Calculated properties

chalcopyrite SnZnAs2 in I-42d, W atom occupying a Zn lattice site (W_{Zn}), on 1 of 8 sublattice sites by r²SCAN → calculated E_gap (HOMO-LUMO) 0.000 eV
CsBC4N4 in C2/c, neutral B vacancy, 40-atom cell, from the pure elements by PBEsol → formation enthalpy 3.73 eV
columbite-type SnO2, Ag atom occupying a Sn lattice site (Ag_{Sn}), on 1 of 8 sublattice sites by GW (G0W0 from r2SCAN) → calculated width of the largest electronic gap close to EF 1.353 eV, calculated E_gap (HOMO-LUMO) 1.353 eV [observed: SnO2 (Pbcn): band gap 3.74 eV (film, optical transmission)]
Sn2PbInTi8 in Imm2 by PET-OMAD-S (machine-learned potential) → S-wave velocity of the polycrystalline material 2.583 km s⁻¹, elastic Debye temperature θD 328.1 K
TlIO4 in I41/a, neutral O vacancy defect (Vac_{O}), 24-site supercell, all Δμ = 0 relative to the elemental phases by r²SCAN → formation enthalpy -0.22 eV
(100) In2Pd surface in I4/mcm, 9.8 Å slab by BLYP (remark: doubtful: it includes the strain energy of another functional's geometry) → surface energy 0.31 J/m^2
(10-11) Ni2Se3 surface in R-3c, 7.5 Å slab by PBEsol → surface energy 0.72 J/m^2
La7Rh3 in P63mc, Ni substituting for Rh, 1 in 12 by r²SCAN → length of lattice vector a 10.12 Å, lattice parameter c 6.610 Å, mean distance between the dopant and its 9 nearest neighbours 3.187 Å, ΔV/V (per-atom volumes) 0.034 %
HfVS4 in P-3m1, neutral Hf-on-V antisite, 36-atom cell by rVV10 (remark: doubtful: the cells may differ in a second way, such as a distortion that only some of them made, so their differences needn't come from the stated change) → D(E) averaged from about 0.4 eV below to about 0.4 eV above EF 0.373 states/eV per atom, net spin magnetization integrated over the cell 5.011 Bohr magnetons, largest on-site spin moment 1.157 Bohr magnetons
Au2AsPO8 in P-4 by MACE-MPA-0 (machine-learned potential) → S-wave velocity of the polycrystalline material 2.239 km s⁻¹, elastic Debye temperature θD 304.8 K
Ni3PtPdGeSi3 in Pm by optB88-vdW → D(E) averaged from about 0.4 eV below to about 0.4 eV above EF 0.359 states/eV per atom
LuYO3 in Cm by r²SCAN → calculated width of the largest electronic gap close to EF 4.570 eV, calculated E_gap (HOMO-LUMO) 4.570 eV
W2NaRb3O8 in P-3m1, Ta atom occupying a W lattice site (Ta_{W}), on 1 of 6 sublattice sites by LC-ωPBE (remark: doubtful: the run may have ended in a false, metastable or unconverged electronic or spin state) → calculated width of the largest electronic gap close to EF 7.636 eV, calculated E_gap (HOMO-LUMO) 0.000 eV, largest on-site spin moment 0.448 Bohr magnetons
MoIr5 in C2/m, (010) surface, 3.8 Å film by PBEsol → D(E) averaged from about 0.2 eV below to about 0.2 eV above EF 1.360 states/eV per atom
(001) TlO4Br surface in Pnma, 11.4 Å slab by r2SCAN+rVV10 → ionisation energy 7.84 eV
W5NbTa2 in Pmm2, neutral W vacancy defect (Vac_{W}) (site 2 of 3), 32-site supercell, all Δμ = 0 relative to the elemental phases by HSE06 (remark: doubtful: it includes the strain energy of another functional's geometry) → formation enthalpy 4.17 eV
Cs2GeI4 in I4/mmm, neutral Ge vacancy defect (Vac_{Ge}), 35 atoms per supercell by DD-RSH-CAM (remark: doubtful: the run may have ended in a false, metastable or unconverged electronic or spin state) → calculated width of the largest electronic gap close to EF 2.228 eV, net spin magnetization integrated over the cell 2 Bohr magnetons, largest on-site spin moment 0.158 Bohr magnetons
WTa2N3 in P3, Sb atom occupying a W lattice site (Sb_{W}), on 1 of 6 sublattice sites by HSE06 (remark: doubtful) → energy of substitution 3.11 eV
CdHg2ZnTe4 in Cm by r²SCAN → length of lattice vector a 7.871 Å, b-axis length 4.562 Å, lattice parameter c 15.03 Å, mass density 6.704 g/cm^3, ⟨dNN⟩ 2.772 Å, mean separation ⟨d⟩ between cadmium and its 4 closest neighbors 2.824 Å
Y2Pt6Al in C2/m by r2SCAN-L → D(E) averaged from about 0.2 eV below to about 0.2 eV above EF 0.433 states/eV per atom
CoAu2AgIn in P3m1, (11-20) surface, 4.3 Å film by HSE06 → calculated band-gap energy 0.00 eV
FeUSi in Pnma by LDA (remark: doubtful: it includes the strain energy of another functional's geometry) → formation energy from the elements -0.49 eV/atom
Zn2HgS2Se in P3m1, neutral Zn vacancy defect (Vac_{Zn}) (site 1 of 4), 36-site supercell, all Δμ = 0 relative to the elemental phases by r²SCAN → formation enthalpy 3.48 eV
TcKRb2O4 in I-4 by HSE06 → calculated band-gap energy 2.27 eV